Calculated properties

Within r2SCAN meta-GGA, germanium oxide (GeO2) in Pbcn is found to have a volume of 9.2 Å³ per atom. In the lab, GeO2 (P42/mnm) shows a volume of 9.26 Å³/atom (diffraction).
Within r2SCAN+rVV10, InBi3Sb6 in R-3m is found to have a volume of 30.2 Å³ per atom.
Within r2SCAN+rVV10, Pt3In2Sb in Cmcm is found to have a volume of 20.1 Å³ per atom.
Within r2SCAN meta-GGA, Ag3Sn4SiP6 in I-42m is found to have a volume of 22.2 Å³ per atom.
GaAl4As5 in R3m was studied in r2SCAN meta-GGA, where its volume equals 22.9 Å³ per atom.
Y2TiN3 in P63/mmc was studied in r2SCAN meta-GGA, where its volume equals 12.8 Å³ per atom.
TiWSi4 in P6422 was studied in r2SCAN meta-GGA, where its volume equals 13.6 Å³ per atom.
Sr2BC3O5N3 in R3 was studied in HSE06 hybrid DFT, where its volume equals 12.4 Å³ per atom.
Within r2SCAN meta-GGA, Sr3Ca2Pt4Zn2P6 in P-3m1 is found to have a volume of 20.8 Å³ per atom.
Mg2HfRh2Ag in P4/mmm was studied in GGA-PBEsol, where its volume equals 16.5 Å³ per atom.
Within r2SCAN meta-GGA, AgCrP2S6 in R3 is found to have a volume of 20.8 Å³ per atom. Experiment gives AgCrP2S6 (P2/c) a volume of 20.32 Å³/atom (diffraction).
Within r2SCAN meta-GGA, TaV5Si2 in P-4m2 is found to have a volume of 13.5 Å³ per atom.
Within r2SCAN+rVV10, NiAs-type BeTe in P63/mmc is found to have a volume of 19.2 Å³ per atom.
Within r2SCAN meta-GGA, α-zirconium tungstate is found to have a volume of 17.8 Å³ per atom. Measurements on ZrW2O8 (P213) find a volume of 17.44 Å³/atom (diffraction).
Within GGA-PBEsol, Nb2Mo2C3 in C2/m is found to have a volume of 11.8 Å³ per atom.
antimony(III) selenide (Sb2Se3) in P-3m1 was studied in r2SCAN+rVV10, where its volume equals 27.7 Å³ per atom. Experimentally, Sb2Se3 (Pnma) has a volume of 26.92 Å³/atom (diffraction).
Within r2SCAN+rVV10, Pb2Sn2O7 in Fd-3m is found to have a volume of 13.4 Å³ per atom.
LiZnInWO6 in R3 (no spin) was studied in r2SCAN+U, where its volume equals 10.9 Å³ per atom.
calcite-type chromium(III) borate was studied in r2SCAN meta-GGA, where its volume equals 8.6 Å³ per atom. When CrBO3 (R-3c) is measured, the volume is 8.59 Å³/atom (diffraction).
Within r2SCAN+U, MoBO3 in C2/c is found to have a volume of 9.1 Å³ per atom.
Within r2SCAN meta-GGA, carborundum (SiC) in Pbca is found to have a volume of 10.8 Å³ per atom. Measurements on SiC (R3m) find a volume of 10.36 Å³/atom (diffraction).
hafnium carbodiimide (Hf(CN2)2) in Pnnm was studied in r2SCAN+rVV10, where its volume equals 14.7 Å³ per atom.
nickel trialuminide (NiAl3) in Pnma was studied in r2SCAN meta-GGA, where its volume equals 14.3 Å³ per atom.
LiW2O4Br5 in P-1 was studied in r2SCAN+rVV10, where its volume equals 22.2 Å³ per atom.
Li6NiV2O6F3 in P-31m was studied in r2SCAN+U, where its volume equals 8.6 Å³ per atom.
Within r2SCAN meta-GGA, Cs2Te3 in Cmc21 is found to have a volume of 47.0 Å³ per atom.
Within r2SCAN meta-GGA, RePt2 in P63/mmc is found to have a volume of 15.0 Å³ per atom.
Within r2SCAN+U, RaUO4 in Pbcm is found to have a volume of 16.9 Å³ per atom.
Within HSE06+D3, CaZrGeO5 in C2/c is found to have a volume of 13.1 Å³ per atom.
Within r2SCAN+U, O'3-sodium nickelate in C2/m is found to have a volume of 9.8 Å³ per atom. Measurements on it find a volume of 9.98 Å³/atom (diffraction).
Within r2SCAN meta-GGA, CaPd4As2 in P42/mnm is found to have a volume of 17.3 Å³ per atom.
MnV5Cl12 in C2/m was studied in r2SCAN+U+rVV10, where its volume equals 21.8 Å³ per atom.